Compound  Symmetry  System  Theory  Average volume per atom [Å3/atom]  experiment
ScGaAlN3  P63mc  -  DFT (PBEsol)  12.0  -
In5AlAs2Sb4  P3m1  -  SCAN+rVV10  31.3  -
Au2MnZrSe4  Fmm2  -  HISS  26.6  -
TiAgB  Cmcm  (100) biaxial strain, ε = +1.2%  MACE-MPA-0 (machine-learned potential)  13.1  -
RbKMgH4  I4mm  -  DFT (PBEsol)  16.1  -
InSnBi  F-43m  -  PET-OMAD-S (machine-learned potential)  32.4  -
Ti2PtNiAl2  P-6m2  -  OFR2  14.4  -
Sc2SeP  P63/mmc  -  WC  19.0  -
InTe  Immm  -  DFT-LDA  28.0  InTe (Fm-3m): volume = 29.22 Å³/atom (diffraction)
GaAl5Sb3As3  P3m1  -  DFT (r2SCAN)  26.1  -
LiAlTe2  I-42d  -  DFT-LDA  28.7  -
Li3PS4  I-42m  -  TM  18.9  -